DFT results

Al3InN3As in Pm, no. 6, under 4 GPa pressure
functional: GGA-PBEsol
mean atomic volume: 13.7 Å³/atom

ordered Si0.5Ge0.25Sn0.25 in Fmm2, no. 42, +1.5% uniaxial strain parallel to [001]
functional: LDA
mean atomic volume: 25.2 Å³/atom

Rh9MoCr2 in P-3m1, no. 164
functional: HSE
remark: doubtful
mean atomic volume: 13.7 Å³/atom

Al3CoSc3Ge2 in P-62m, no. 189, biaxially strained by +1% in the (10-10) plane
functional: SevenNet-l3i5 (machine-learned potential)
mean atomic volume: 17.2 Å³/atom

SnCa2Te3 in Immm, no. 71
functional: LDA
mean atomic volume: 30.7 Å³/atom

zinc blende Si0.5Ge0.5, +1.2% uniaxial strain parallel to [001]
functional: GGA-PBEsol
mean atomic volume: 21.6 Å³/atom

Nb4CN in P-3m1, no. 164
functional: HSE
mean atomic volume: 13.7 Å³/atom

GaSeCl in P21/m, no. 11
functional: r²SCAN+D3(BJ)
mean atomic volume: 26.1 Å³/atom

cubic perovskite calcium zirconate
functional: rigid-ion Morse (force field)
mean atomic volume: 14.0 Å³/atom
experimental value: volume 12.99 Å³/atom (diffraction)

LuCsTe2 in R-3m, no. 166
functional: AM05
mean atomic volume: 36.9 Å³/atom

Cd2Zn3Se3Te2 in R3m, +0.5% biaxial strain in the (11-20) plane
functional: GGA-PBEsol
mean atomic volume: 27.0 Å³/atom

BaYTe2 in P4/mmm
functional: LAK
mean atomic volume: 37.7 Å³/atom